L12 TiPt3: calculated and measured properties

Lattice constant a. Calculations give 3.946 Å with DFT (PBE), 3.898 Å with DFT (PBEsol) and 3.921 Å with r2SCAN meta-GGA. Measurements give 3.916 Å (experimental value quoted from earlier literature), 3.898 Å (L1_2, 298 K) and 3.89 Å (L1_2).

Volume. Calculations give 14.44 Å³/atom with sX-LDA, 15.37 Å³/atom with DFT (PBE), 14.8 Å³/atom with PET-OMAD-S (machine-learned potential), 15.11 Å³/atom with rSCAN, 15.33 Å³/atom with MACE-MPA-0 (machine-learned potential), 15.43 Å³/atom with CHGNet 0.3.0 (machine-learned potential), 15.49 Å³/atom with EAM (force field), 14.91 Å³/atom with OFR2, 15.07 Å³/atom with r2SCAN meta-GGA, 14.9 Å³/atom with rMS-RPBEl, 15.14 Å³/atom with rev-vdW-DF2, 14.76 Å³/atom with HISS+SOC, 14.81 Å³/atom with DFT (PBEsol) and 14.94 Å³/atom with HSE06 hybrid DFT. Experiment gives 14.80 Å³/atom (diffraction).